compound & space group & case & method & remark & result & observed \\
\hline
zircon-type scandium vanadate(110) slab & I4₁/amd & thickness t = 4.8 Å & vdW-DF3-opt2 & - & VBM depth below vacuum 8.01 eV & - \\
Bi₂Pb₃S₆ & P1̄ & neutral S-site vacancy (V_{S}) (site 7 of 7), 44 atoms per supercell, pure elements as reference & DFT-PBEsol & - & ΔE_f 1.81 eV & - \\
orthorhombic ruthenium diboride(100) slab & - & thickness t = 10.0 Å & DFT-r2SCAN & - & workfunction 5.00 eV & - \\
Cr₂ZnTe₄ & Fd3̄m & neutral interstitial Zn (Znᵢ), 28-site supercell & DFT-HSE06 & - & mean density of states in a window of roughly ±0.4 eV centred on E_F 0.154 states/eV per atom; spin polarization near the Fermi level 95.73 %; total spin magnetic moment of the cell 25.98 Bohr magnetons; largest on-site spin moment 3.654 Bohr magnetons & - \\
MnS₂O₆F₂ (manganese(II) fluorosulfate) & P3̄ & - & LDA+U & - & m_e* 0.57 m0 & - \\
SrCaAg & C2/m & (001) surface, 7.2 Å film & DFT-PBEsol & - & surface formation energy 0.58 J m⁻² & - \\
MnMo₂V₆(001) slab & C2/m & thickness t = 18.9 Å & MS1 & - & theoretical bandgap 0.00 eV & - \\
Mo3W3Si2 & R32 & - & MS2 & - & mean density of states in a window of roughly ±0.4 eV centred on E_F 0.441 states/eV per atom; E_mix (ref. Mo₃Si and W₃Si, both Pm3̄n) 6.115 meV atom⁻¹ & - \\
Co₂ZrP₂(112̄0) slab & P3̄m1 & thickness t = 3.6 Å & DFT-r2SCAN & - & mean nearest-neighbour (NN) spacing 2.232 Å; height difference between the highest and lowest nuclei in the film 2.056 Å; minimum distance between any two atoms 2.132 Å & - \\
Fe2Co2PtNi & P-3m1 & (10-10) surface, 14.0 Å film & r2SCAN+rVV10 & - & mean density of states in a window of roughly ±0.2 eV centred on E_F 0.488 states/eV per atom; spin polarization near the Fermi level -46.15 %; largest on-site spin moment 3.295 Bohr magnetons & - \\
Sn₃AlAu₄Sr₂ & P4̄m2 & Eu at the Sr position (Eu_{Sr}), on 1 of 6 sublattice sites & mBEEF & - & mean density of states in a window of roughly ±0.4 eV centred on E_F 0.495 states/eV per atom; spin polarization near the Fermi level 26.04 %; total spin magnetic moment of the cell 7.071 Bohr magnetons; largest on-site spin moment 6.701 Bohr magnetons & - \\
TiLi₂TeO₆ & R3 & - & DFT-r2SCAN & - & E_f -2.24 eV atom⁻¹ & - \\
ZrNi2Cu & I4/mmm & (100) surface, 5.7 Å film & HSE03+SOC & doubtful: it includes the strain energy of another functional's geometry & surface formation energy 2.06 J m⁻² & - \\
Bi₂GdO₄Cl & P4/mmm & (001) biaxial strain, ε_∥ = -3% & DFT-HSE06 & - & theoretical widest DOS gap near the Fermi level E_F 2.767 eV; theoretical ε(lowest unoccupied) − ε(highest occupied) 2.767 eV; largest on-site spin moment 6.889 Bohr magnetons & unstrained Bi2GdO4Cl (P4/mmm): band gap = 2.34 eV (powder, diffuse reflectance) \\
Ga₃CuPd₄Y₂ & C222 & Ni at the Pd position (Ni_{Pd}) (site 2 of 3), on 1 of 12 sublattice sites & DFT-r2SCAN & - & lattice parameter along the a axis 5.668 Å; lattice parameter b 5.658 Å; lattice constant c 11.07 Å; average bond length at the dopant site (8 nearest neighbors) 2.611 Å; lattice volume change on a per-atom basis -0.985 % & - \\
TiAs & P213 & (001) surface, 12.5 Å film & DFT-HSE06 & - & mean density of states in a window of roughly ±0.4 eV centred on E_F 0.381 states/eV per atom & - \\